Computed values

- CsPbCl3 in Amm2, #38: HSE06@PBE calculated band gap 3.1 eV
- rock-salt PbTe in Fm-3m, (001) surface, 13.1 Å film: HSE06@PBE calculated band gap 1.5 eV; vs lab value: bulk PbTe (Fm-3m): band gap = 0.31 eV (direct)
- GaAl4P5 in I-4, (100) surface, 13.0 Å film: GGA-PBEsol calculated band gap 0.8 eV
- ordered Mg0.5Cd0.5S, (11-20)-oriented film, about 8 Å thick ({110} on the underlying cubic axes), with Te for the outermost S: GGA-PBEsol calculated band gap 1.3 eV
- BiSb3Se2Te4 in Pm, #6: TASK calculated band gap 1.0 eV
- BN in Fmm2, #42, two-dimensional (2D) nanosheet, 5 layers: non-SCC DFTB+LJ (tight binding) calculated band gap 3.9 eV; vs lab value: BN (hexagonal monolayer, P63/mmc): optical gap = 6.1 eV (monolayer, film, 10 K, deep-UV reflectance)
- CuBr2 in C2/m, sheet, 3 layers: PBE+D3(BJ) calculated band gap 0.0 eV
- InAlGa2As2Sb2 in Pm: RPBE (remark: doubtful: the gap is so narrow that the bands may be crossed or inverted) calculated band gap 0.1 eV